cubic BiLa4Sb3 (space group Pm-3m, #221) was studied in PBEsol, where its E_form equals -1.21 eV/atom.

orthorhombic CuIrMo2 (space group Pmm2, #25) was studied in PBEsol, where its Poisson's ratio from the Hill-averaged bulk and shear moduli equals 0.317, its vL (polycrystal) equals 5.782 km/s, its shear sound speed (polycrystalline) equals 2.994 km/s and its θD from the mean sound velocity equals 414.1 K.

Within r²SCAN, hexagonal CW is found to have a mean density of states in a window of roughly ±0.2 eV centred on EF of 0.131 states/eV per atom, an isotropically averaged Drude plasma energy of 3.122 eV, a free-carrier plasma energy in the ab plane of 3.149 eV, an intraband plasma energy for polarisation parallel to the c axis of 3.069 eV, a product of resistivity and electron mean free path, averaged over directions of 28.29 10⁻¹⁶ Ω m² and a product of resistivity and electron mean free path in the ab plane of 26.75 10⁻¹⁶ Ω m².

trigonal Ta2W (space group P-3m1, #164) was studied in BLYP, where its mean density of states in a window of roughly ±0.2 eV centred on EF equals 1.035 states/eV per atom and its avg. Fermi velocity vF equals 4.428 10⁵ m/s.

Within Tersoff (force field), zincblende GeSi (-2.4% (001) biaxial strain, out-of-plane dimension fixed) (remark: without LO-TO splitting) is found to have a highest-frequency Γ mode without LO–TO splitting of 478 cm^-1. Measurements on Si0.5Ge0.5 (diamond-type random alloy, Fd-3m) find a highest zone-centre phonon of 490 cm⁻¹ (film, 300 K, Raman scattering).

α-Hf (pressure: 1 GPa) was studied in PBEsol, where its volume change equals -0.864 %.

HfSn3O8 (space group Immm) was studied in r2SCAN+rVV10, where its CBM effective mass equals 0.28 m₀.

tetragonal NiZr2 (space group I4/mcm, #140) ([100] axis strained by +2.4%, remaining dimensions unchanged) was studied in LDA, where its calculated bandgap equals 0.00 eV. Measurements on unstrained NiZr2 (I4/mcm) find a band gap of 0 eV (a metal, no gap).